Calculated properties

optB88-vdW run on ZrTe (P4/nmm, #129), (001) in-plane biaxial strain of +1.2% finished: calculated band-gap energy = 0.00 eV
hybrid DFT (HSE06) run on zinc-blende GaSb (F-43m), +2.25% shear strain between [110] and [001] finished: calculated band-gap energy = 0.68 eV [lab value: unstrained GaSb (zinc blende, F-43m): band gap = 0.72 eV (300 K, optical absorption)]
DFT (PBEsol) run on Cs₂Na₂Mg₄As₃P (I4mm, #107) finished: cell volume per atom = 27.8 Å3/atom
hybrid DFT (HSE06) run on V3P (Pm-3n) finished: G_Hill = 145.1 GPa, isotropic Young's modulus in the Voigt–Reuss–Hill (VRH) scheme = 361.7 GPa, elastic tensor component C11 = 481.9 GPa, elastic tensor component C12 = 116.3 GPa, elastic tensor component C44 = 124.2 GPa, ν_VRH = 0.247
HSE06+D3(BJ) run on Zr₂SnSSe₅ (P3m1, #156) finished: calculated band-gap energy = 0.85 eV
DFT (r2SCAN) run on Nb₂W (I4/mmm, #139) finished: cell volume per atom = 17.2 Å3/atom
TM run on Y2IrNi3 (R-3m) finished: cell volume per atom = 15.6 Å3/atom
r2SCAN+D3(BJ)-ATM run on RaTiO3 (Pm-3m), on the lattice of RaHfO3 finished: lowest optical phonon frequency at Γ (imaginary shown as negative) = -425.0 1/cm, ε∞ (isotropic average) = 6.487, directionally averaged long-wavelength refractive index = 2.547, signed birefringence (nε − nω) = 0.000
DFT-LDA run on PbGe2Si5 (P3m1) finished: B0 = 77 GPa
DFT (r2SCAN) run on MoNbAl₆ (C2/m, #12) finished: N(E) within ~0.2 eV of EF = 0.167 states/eV per atom, spin polarisation of the electronic states near the Fermi level = 11.41 %, maximum atom-resolved spin moment = 0.525 μ_B
BLYP run on HfV₅ (Cmmm, #65) finished: N(E) within ~0.2 eV of EF = 1.700 states/eV per atom
DFT (r2SCAN) run on Cu2Hg2Sc2TeS5 (P1) (remark: without LO-TO splitting) finished: top zone-centre optical mode = 355 1/cm
DFT (r2SCAN) run on RuIr₂ (P3̄m1, #164) finished: elastic Debye temperature θD = 480.1 K
AM05 run on Mo₃Ir (Pm3̄n, #223) finished: calculated band-gap energy = 0.00 eV [lab value: band gap = 0 eV (a metal, no gap)]
hybrid DFT (HSE06) run on Zr₂Au₃ (P4/nmm, #129) finished: calculated band-gap energy = 0.00 eV
hybrid DFT (HSE06) run on HfNbVN3 (Cm) (remark: doubtful: it includes the strain energy of another functional's geometry) finished: E_f = -1.22 eV atom⁻¹
GW (G0W0 from HSE06) run on Mg₂Zn₃O₅ (Cm, #8) finished: calculated direct gap Eg,dir = 4.091 eV [lab value: Zn0.6Mg0.4O (alloy, wurtzite, P63mc): optical gap = 4.35 eV (film, 298 K, approximate, excitonic absorption edge, barrier layers, optical transmittance)]
MACE-MPA-0 (machine-learned potential) run on Rh2O3(II)-type Ga₂O₃, +1% [001] uniaxial strain finished: cell volume per atom = 9.8 Å3/atom [lab value: unstrained Ga2O3 (C2/m): volume = 10.44 Å³/atom (273 K, diffraction)]
DFT (PBEsol) run on TiWMoIr (F-43m) finished: elastic Debye temperature θD = 392.9 K
HSE06+D3 run on ZrSSe (P2₁/m, #11), (100) in-plane biaxial strain of +1.5% finished: longest Se bond length in the first coordination shell = 2.703 Å, strain perpendicular to the (100) plane = -0.644 %
PBEsol+U run on cubic BaMoO₃ (remark: without LO-TO splitting) finished: top zone-centre optical mode = 562 1/cm
DFT (PBEsol) run on Mg₆La₄CuAg (Fmm2, #42) finished: B0 = 40 GPa
rev-vdW-DF2 run on B1 BaTe, (110) in-plane biaxial strain of +1.5% finished: lowest optical phonon frequency at Γ (imaginary shown as negative) = 84.26 1/cm
DFT-LDA run on CsCl-type TiCo, (110) in-plane biaxial strain of +1% (remark: doubtful) finished: strain energy = 1.488 meV atom⁻¹, average in-plane stress (σxx + σyy)/2 (tensile > 0) = 2.258 GPa
DFT (PBEsol) run on Ti₂C (Cmcm, #63), same cell size and shape as Ti₂O finished: λ = 0.339, electronic mean free path at T = 300 K = 5.778 nm
DFT (r2SCAN) run on Al₂TeSe₄ (I4/m, #87), -3% [110] uniaxial strain finished: strain energy = 2.845 meV atom⁻¹, uniaxial stress σ (positive in tension) = -1.176 GPa
DFT (PBEsol) run on PtS (P4₂/m, #84), (001) in-plane biaxial strain of +1.5% finished: lowest optical phonon frequency at Γ (imaginary shown as negative) = 68.53 1/cm
PET-OMat-S (machine-learned potential) run on Sr₄N₂ClI (R3̄m, #166) (remark: without LO-TO splitting) finished: top zone-centre optical mode = 410 1/cm
DFT (PBEsol) run on Li₃Zn (Fm3̄m, #225) (remark: doubtful: two programs disagree under PBEsol) finished: λ = 0.771
PET-OMat-S (machine-learned potential) run on NaRhTe₂ (R3m, #160) (remark: without LO-TO splitting) finished: top zone-centre optical mode = 193 1/cm
DFT (PBEsol) run on In2Ga3P4Sb (R3m), +1.6% biaxial strain in the (0001) plane, other dimensions held (remark: without LO-TO splitting) finished: top zone-centre optical mode = 349 1/cm
PBEsol+SOC run on Rb₂PdCuF₆ (Fm3̄m, #225) finished: N(E) within ~0.2 eV of EF = 0.376 states/eV per atom, maximum atom-resolved spin moment = 0.007 μ_B